First-principles data

monoclinic ZnMg2Cl6 (C2/m), ε_biax = -1% in the (001) plane by r2SCAN+D3(BJ) → calculated energy band gap 5.4 eV
trigonal AlGaInN3 (P3m1), ε_biax = -1.5% in the (11-20) plane by PBE → lowest optical phonon frequency at Γ (imaginary shown as negative) 117.2 1/cm, average ε_∞ 7.699, long-wavelength index of refraction (isotropic average) 2.775
trigonal CrLiTe2 (P-3m1) by PET-OMat-S (machine-learned potential) (remark: without LO-TO splitting) → top zone-centre optical mode 247 1/cm
orthorhombic InMn3Ti3Sb (Amm2), ε_biax = +0.8% in the (001) plane by optB88-vdW (remark: doubtful) → density of electronic states g(E) within roughly 0.2 eV on either side of the Fermi level 0.868 states/eV per atom, spin polarisation in the vicinity of the Fermi level -16.89 %, largest atomic spin magnetic moment 2.412 μB
ThCo3 (R-3m) by r2SCAN → density of electronic states g(E) within roughly 0.4 eV on either side of the Fermi level 1.083 states/eV per atom, spin polarisation in the vicinity of the Fermi level -57.59 %, largest atomic spin magnetic moment 1.333 μB
C, sheet by PBE (remark: doubtful) → work function 4.3 eV
Zr5CN4 (R-3m), +1.6% biaxial strain in the (10-10) plane by PBE → density of electronic states g(E) within roughly 0.2 eV on either side of the Fermi level 0.326 states/eV per atom
tetragonal Sn2BiKO6 (P4/mmm) by PET-OMat-S (machine-learned potential) → V/N 14 Å³ per atom
orthorhombic Mo3TaS8 (Imm2), uniaxial strain ∥ [010]: +1%, transverse dimensions constant by PBE+D3(BJ) → average nearest-neighbor distance 2.411 Å, shortest Mo–neighbor distance in the first coordination shell 2.408 Å, longest Mo–neighbour distance in the first coordination sphere 2.412 Å
HfO2 (P42/nmc) by mBJ → electron effective mass 0.97 mₑ
Ga4P3As (Amm2), +2.25% uniaxial strain along [100] by PBEsol → longest P–neighbour distance in the first coordination sphere 2.396 Å, average lateral strain -0.519 %
orthorhombic BiInF4 (Cmmm) by PBEsol → electron effective mass 0.67 mₑ
α-Sn by PBEsol (remark: without LO-TO splitting) → top zone-centre optical mode 181 1/cm [expt.: Sn (alpha-Sn, diamond structure, Fd-3m): highest zone-centre phonon 197 cm⁻¹ (film, Raman spectroscopy)]
orthorhombic FeSb2 (Pnnm), (010) biaxial strain, ε_∥ = -2.25%, ε_⊥ = 0 by PBEsol → average nearest-neighbor distance 2.500 Å, shortest Sb–neighbor distance in the first coordination shell 2.500 Å, longest Sb–neighbour distance in the first coordination sphere 2.513 Å
NbMo (Cmmm), +2.25% shear strain between [010] and [100] by TPSS → density of electronic states g(E) within roughly 0.2 eV on either side of the Fermi level 0.639 states/eV per atom, average electron speed at the Fermi level 7.437 10⁵ m/s
rhombohedral ordered NaLiTe0.5Se0.5 (R3m) by SevenNet-0 (machine-learned potential) → modulus of rigidity (Hill average) 8.69 GPa, polycrystalline Young's modulus (Hill) 23.07 GPa, elastic tensor component C11 32.08 GPa, elastic tensor component C12 16.72 GPa, elastic tensor component C13 17.91 GPa, elastic tensor component C33 31.34 GPa
InScSe2Te, two-dimensional structure by PBE (remark: doubtful) → ionisation energy 5.7 eV
Nb3Se2S4, sheet by r2SCAN → density of electronic states g(E) within roughly 0.2 eV on either side of the Fermi level 0.890 states/eV per atom
InSb3Se3Te3 (Cm) by revTPSS (remark: doubtful: the gap is so narrow that the bands may be crossed or inverted) → calculated energy band gap 0.1 eV
rutile TaO2 (P42/mnm), at a pressure of 9 GPa by PBEsol → dilatation ΔV/V -3.017 %
WSe3 (Pm-3m) by r2SCAN → density of electronic states g(E) within roughly 0.2 eV on either side of the Fermi level 0.702 states/eV per atom, energy relative to the P4/ncc phase 379.0 meV atom⁻¹
cubic CdF2 by HSE06+SOC → calculated minimum direct energy gap 5.572 eV [expt.: smallest direct gap 8.7 eV]
orthorhombic ordered Hf0.25Zr0.75O2 (C222) by PBE → ΔH_f -3.4 eV/atom
Fe4CoMn (Pm) by PET-OMat-S (machine-learned potential) → B_0 162 GPa